Simulation summary

MACE-MPA-0 (machine-learned potential) predicts that rhombohedral La4Zr3O12 in #148 ((0001) biaxial strain, ε = +1%) has a volume per atom of 14.2 Å3/atom. DFT-PBE predicts that trigonal ZnHgSeTe in #156 has a volume per atom of 30.4 Å3/atom. In experiments on GeSe (Pnma), the volume is 22.57 Å³/atom (diffraction). PET-MAD-S 1.6 (machine-learned potential) predicts that rock-salt GeSe in #225 has a volume per atom of 22.4 Å3/atom. DFT-PBE predicts that cubic B4P3N in #215 has a volume per atom of 10.2 Å3/atom. MACE-MPA-0 (machine-learned potential) predicts that rhombohedral YIn3O6 in #146 has a volume per atom of 13.7 Å3/atom. DFT (LDA) gives rhombohedral AgGaOS in #160 a volume per atom of 13.6 Å3/atom. PET-OMAD-S (machine-learned potential) predicts that hexagonal La5Bi3 in #193 has a volume per atom of 33.2 Å3/atom. In the lab, CuAl (C2/m) shows a volume of 14.03 Å³/atom (diffraction). EAM (force field) gives hexagonal CuAl in #187 (remark: doubtful: it relaxed to a cell whose proportions differ from the given one's by over 8%) a volume per atom of 14.3 Å3/atom. AM05 predicts that MgZn3O4 in I-42m (+1.2% biaxial strain in the (001) plane) has a volume per atom of 12.0 Å3/atom. vdW-DF-cx gives rhombohedral Hf3TiN4 in #166 a volume per atom of 11.1 Å3/atom. In the lab, unstrained Hg (P21/c) shows a volume of 45.13 Å³/atom (diffraction). DFT (r2SCAN) gives Hg in P6/mmm (-1.6% uniaxial strain along [0001]) a volume per atom of 27.2 Å3/atom. DFT-PBE gives trigonal Pb4Nb2O9 in #164 (pressure: 8 GPa) a volume per atom of 15.1 Å3/atom. DFT (LDA) gives rhombohedral Ga3AlSb4 in #160 a volume per atom of 28.1 Å3/atom. DFT (LDA) predicts that tetragonal Ag2CoSn in #129 has a volume per atom of 15.7 Å3/atom. In the lab, SbO2 (C2/c) shows a volume of 12.66 Å³/atom (diffraction). PET-OMAD-S+D3(BJ) (machine-learned potential) gives beta-SbO2 in #15 a volume per atom of 12.4 Å3/atom. DFT-PBE predicts that monoclinic Li2NiZrO4 in #12 (uniaxially strained by -2.4% along [010]) has a volume per atom of 9.9 Å3/atom. Experiment gives NbAs (I41md) a volume of 17.39 Å³/atom (diffraction). AM05 predicts that tetragonal NbAs in #109 has a volume per atom of 17.1 Å3/atom. In the lab, PtGe (Pnma) shows a volume of 16.08 Å³/atom (diffraction). DFT-PBEsol gives cubic PtGe in #216 a volume per atom of 21.4 Å3/atom. SevenNet-0 (machine-learned potential) predicts that orthorhombic Sr3CaHF7 in #38 has a volume per atom of 16.1 Å3/atom. Measurements on unstrained ZrO2 (P21/c) find a volume of 11.73 Å³/atom (298 K, diffraction). PET-OMat-S+D3(BJ) (machine-learned potential) predicts that rutile-type ZrO2 ((100) biaxial strain, ε = -2.4%) has a volume per atom of 12.7 Å3/atom. rigid-ion Morse (force field) predicts that TiSiO4 in C2 (+4.5% uniaxial strain along [001]) has a volume per atom of 19.0 Å3/atom. As measured, EuTa2O6 (Pmmm) has a volume of 13.02 Å³/atom (diffraction). DFT-PBE gives EuTa2O6 in P4/mmm a volume per atom of 14.0 Å3/atom. DFT-PBEsol gives monoclinic In3GaTe2Se2 in #5 a volume per atom of 27.8 Å3/atom. DFT-PBEsol gives monoclinic Tc2N3F3 in #5 a volume per atom of 12.2 Å3/atom.